Simulation summary

We ran SevenNet-0 (machine-learned potential) on TaTiW₂ [F4̄3m, #216] and found that its speed of sound (longitudinal, polycrystalline) is 4.295 km s⁻¹, its transverse sound velocity v_t of the polycrystalline aggregate is 1.434 km s⁻¹ and its θ_D from the mean sound velocity is 190.3 K.

When SrPbTi₂O₆ [P4/mmm, #123] (+1.2% isotropic strain within the (001) plane) is calculated with DFT-PBE, the strain perpendicular to the (001) plane is -0.848 %.

We ran DFT-PBEsol on Ta₃Nb₃C₂N₄ [Cm, #8] (under 7.5 GPa) and found that its calculated band gap E_g is 0.00 eV.

We ran PBEsol+D3(BJ) on InGaSeTe [R3m, #160] (+1.5% isotropic strain within the (0001) plane) and found that its elastic strain energy is 2.863 meV/atom and its average in-plane normal stress (+ tensile, − compressive) is 1.187 GPa.

When Pb2ZrHfO6 [I4mm] is calculated with DFT-PBE (remark: doubtful: it includes the strain energy of another functional's geometry), the formation enthalpy is -2.54 eV/atom.

When MoReS4 [P-6m2] is calculated with PBE+D3(BJ), the volume is 16.9 Å³/atom.

When ordered NiGe₀.₅Si₀.₅ [Pmc2₁, #26] is calculated with SevenNet-0 (machine-learned potential), the formation enthalpy is -0.40 eV/atom.

We ran SevenNet-0 (machine-learned potential) on InScGaAlSe₆ [R3, #146] and found that its Hill shear modulus is 16.98 GPa, its E_Hill is 46.95 GPa, its second-order elastic constant C11 is 95.31 GPa, its second-order elastic constant C12 is 60.96 GPa, its second-order elastic constant C13 is 47.71 GPa and its second-order elastic constant C33 is 96.61 GPa.

When Ga₄Sb₃Bi [P4̄3m, #215] (+1.6% isotropic strain within the (001) plane) is calculated with DFT-PBE, the volume is 31.4 Å³/atom.

When ordered MoS₁.₅Se₀.₅ [P3m1, #156] (ε_[0001] = -3%, uniaxial) is calculated with GLLB-SC, the hole conductivity effective mass (directional harmonic mean) is 0.654 m_0.

We ran HSE06+D3(BJ) on an atomically thin sheet of LiCuBr₂ (uniaxially strained in-plane by +0.5%, normal to a shortest lattice vector) (remark: doubtful: the reference from which the result counts may be unsound) and found that its ionisation energy is 6.76 eV.

When ordered In₀.₅Ga₀.₅N [P3m1, #156] (-1.5% isotropic strain within the (0001) plane) is calculated with DFT-r2SCAN, the elastic strain energy is 6.126 meV/atom and the average in-plane normal stress (+ tensile, − compressive) is -4.920 GPa.

We ran PET-MAD-S 1.6 (machine-learned potential) on ordered AlP₀.₅As₀.₅ [Cm, #8] and found that its softest optical mode frequency at q = 0 (negative if unstable) is 83.17 cm^-1.

We ran DFT-PBEsol on W₂Ti₂Si₃Ge [Pmm2, #25] and found that its formation enthalpy is -0.33 eV/atom.

When Ca₂ZrTiO₆ [P4/mmm, #123] is calculated with MACE-MPA-0 (machine-learned potential), the volume is 13.2 Å³/atom.

We ran DFT-r2SCAN on La₂RuScO₆ [I4/m, #87] and found that its N(E) within ~0.2 eV of E_F is 0.127 states/eV per atom, its spin polarization ratio near the Fermi energy is -99.56 % and its largest on-site spin moment is 0.816 μ_B.

We ran PET-MAD-S 1.6+D3(BJ) (machine-learned potential) on K₂TaNbO₆ [Pm, #6] (-4.5% isotropic strain within the (001) plane) and found that its volume is 13.0 Å³/atom.

We ran PBE+D3(BJ) on HfPtS2Se2 [P2/m] (+1.12% shear strain between [001] and [010]) and found that its elastic strain energy is 0.256 meV/atom and its τ is 0.379 GPa.

When SrTiO₃ [R3m, #160] is calculated with rigid-ion Morse (force field) (remark: doubtful), the volume is 12.1 Å³/atom. In experiments on SrTiO3 (Pm-3m), the volume is 11.85 Å³/atom (diffraction).

We ran LAK on V2Se5 [Cmmm] (remark: doubtful) and found that its N(E) within ~0.2 eV of E_F is 0.465 states/eV per atom and its spin polarization ratio near the Fermi energy is 47.79 %.

We ran DFT-r2SCAN on Y₂Al₂GeSi [Amm2, #38] and found that its N(E) within ~0.2 eV of E_F is 0.251 states/eV per atom.

We ran MACE-MPA-0 (machine-learned potential) on FeIrNi2 [Pmm2] and found that its volume is 12.2 Å³/atom.

When AlBN₂ [Pmm2, #25] (under 1.5 GPa) is calculated with rev-vdW-DF2, the calculated band gap E_g is 2.42 eV.

When Cd₃Te₃O₁₀ [P2₁, #4] is calculated with MACE-MPA-0+D3(BJ) (machine-learned potential), the volume is 14.8 Å³/atom.

We ran DFT-PBE on Fe₂GaN₃ [Imm2, #44] and found that its cell parameter a is 3.108 angstrom, its unit-cell parameter b is 9.443 angstrom, its length of lattice vector c is 4.227 angstrom, its ρ is 5.982 g/cm3, its average distance from each atom to its closest neighbor is 1.861 angstrom and its distance from nitrogen to the closest atom in its first coordination shell is 1.836 angstrom.

We ran DFT (LDA) on KRbAu2 [Fm-3m] and found that its volume is 27.9 Å³/atom.

We ran DFT-PBE on Ca₂Zn₃O₅ [Immm, #71] and found that its electron effective mass m* is 0.28 m_0.

We ran MACE-MPA-0 (machine-learned potential) on AlInSiGeO7 [P1] and found that its Hill shear modulus is 67.15 GPa and its E_Hill is 175.6 GPa.

We ran DFT-PBEsol on Ag₃CuNi₂Sn₂ [P4̄m2, #115] (-1.6% isotropic strain within the (001) plane) and found that its strain perpendicular to the (001) plane is 2.576 %.

We ran DFT-PBE on TiBiCo₂O₆ [R3, #146] and found that its largest on-site spin moment is 2.309 μ_B.

We ran DFT-PBE on GaAlO3 [R32] (-3.6% biaxial strain in the (10-10) plane, other dimensions held) and found that its calculated minimum direct band gap is 4.584 eV. Experiment gives GaAlO3 (alloy, R-3c) a band gap of 6.45 eV (film, XPS energy-loss onset).

We ran DFT-r2SCAN on Bi [Im3̄m, #229] and found that its volume is 31.2 Å³/atom. Experiment gives Bi (R-3m) a volume of 35.07 Å³/atom (78 K, diffraction).